TaSiC2 in P3m1 (+1% biaxial strain in the (10-10) plane, other dimensions held) was studied in RPBE, where its D(E) averaged from about 0.4 eV below to about 0.4 eV above EF equals 0.324 states/eV per atom.
Within PBE, ordered In0.5Al0.5P0.5Sb0.5 in Pmm2 ((001)-plane biaxial strain: +1%) is found to have an E(ε) − E(0) of 1.268 meV per atom and a mean biaxial stress (tension positive) of 0.818 GPa.
ordered GaP0.2As0.8 in I-4 was studied in LDA, where its E_form equals -0.34 eV atom⁻¹.
Al6P5As in R3 was studied in SevenNet-0 (machine-learned potential), where its elastic stiffness c44 equals 29.88 GPa.
Within MACE-MPA-0 (machine-learned potential), InScO3 in P63/mmc ((0001)-plane biaxial strain: -0.75%) is found to have a V/N of 13.1 Å³ per atom.
Within PET-OMat-S (machine-learned potential), LiMnSeTe in Cm (+3% [100] uniaxial strain) is found to have an E(ε) − E(0) of 1.332 meV per atom and a uniaxial stress (tension positive) of 0.648 GPa.
Within PET-OMat-S (machine-learned potential), ZrVTe8 in P422 (-1% [110] uniaxial strain) is found to have a V/N of 30.8 Å³ per atom.
Within PBEsol, cubic PbZrO3 (Pmmm initial structure) is found to have a V/N of 14.1 Å³ per atom. In experiments on PbZrO3 (Pbam), the volume is 14.27 Å³/atom (100 K, diffraction).
ordered Sc2Hf0.5Zr0.5SiO7 in Cm was studied in SCAN, where its calculated direct band gap equals 5.367 eV.
Within PBEsol, ordered Mg0.5Zn0.5O in C2/m (remark: without LO-TO splitting) is found to have an ω_max(Γ) of 534 1/cm.
Within PBEsol, La4Mn3FeSi4 in Pmm2 is found to have a largest La–ligand distance in the first coordination shell of 3.363 Å.
SnCdSSe in Pm was studied in rev-vdW-DF2, where its V/N equals 24.3 Å³ per atom.
Within r2SCAN, CsPtNiF5 in Imma is found to have a net magnetic moment μ of 0.00 μB per atom.
Within PBE, half-Heusler MnNiSb (remark: without LO-TO splitting) is found to have an ω_max(Γ) of 227 1/cm.
ordered In0.5GaAl0.5O3 in Cm ((001)-plane biaxial strain: +1.6%) was studied in PBEsol, where its V/N equals 11.5 Å³ per atom.
Within PBE+D3(BJ), ZnAl2GeO6 in P-3m1 is found to have a volumetric mass density of 4.449 g/cm³, an average nearest-neighbor distance of 1.847 Å, a cell parameter a of 2.990 Å, a c-axis length of 13.88 Å and an average Ge-site bond length (6 nearest neighbors) of 1.968 Å.
Within PBEsol, T2-MgAl2C2 in P-3m1 ((0001)-plane biaxial strain: +2.4%) is found to have an electron band mass of 0.36 m₀.
Al5P2As3 in R3m was studied in PBE+D3, where its V/N equals 22.3 Å³ per atom.
CdZnSSe in Pmm2 (at 1.5 GPa) was studied in PBEsol (remark: doubtful), where its direction-averaged optical dielectric constant equals 7.018 and its mean long-wavelength refractive index equals 2.649.
Within LDA, InBiSeTe2 in R3m is found to have a V/N of 28.8 Å³ per atom.
Within GFN1-xTB (tight binding), ordered WS0.5Se1.5 in P3m1 is found to have a V/N of 18.3 Å³ per atom.
SrTiO3 in Pm-3m (cell parameters taken from SrSnO3) was studied in PBE (remark: doubtful), where its hole effective mass (harmonic mean over directions) equals 1.264 m₀.
Within PBE, LuCo9Si4 in I4/mcm is found to have a cell parameter a of 7.669 Å and a c-axis length of 11.41 Å.
Within PBE, Ba2In2O5 in Ima2 (+1% [001] uniaxial strain) is found to have a cell parameter a of 16.77 Å, a b lattice parameter of 6.213 Å, a c-axis length of 6.105 Å, a volumetric mass density of 6.100 g/cm³, an average nearest-neighbor distance of 2.241 Å and a shortest Ba–neighbor distance in the first coordination shell of 2.670 Å. Experiment gives Ba2In2O5 (Ima2) a = 16.754, b = 6.105, c = 5.973 Å (diffraction, on the paper's own axes).